Simulation summary

At the v2-sregTM level, monoclinic LiS₈ (lithium sulfide) (No. 8) (external pressure of 3 GPa) shows a DOS within ~0.2 eV of E_F of 0.199 states/eV per atom. At the PBEsol+SOC level, hcp Co shows a DOS within ~0.2 eV of E_F of 0.861 states/eV per atom, a maximum atom-resolved spin moment of 1.551 μB and a maximum magnitude of the site-projected orbital moment of 0.067 μB. In the lab, it shows an ordered moment of 1.71 μB (powder, for Co).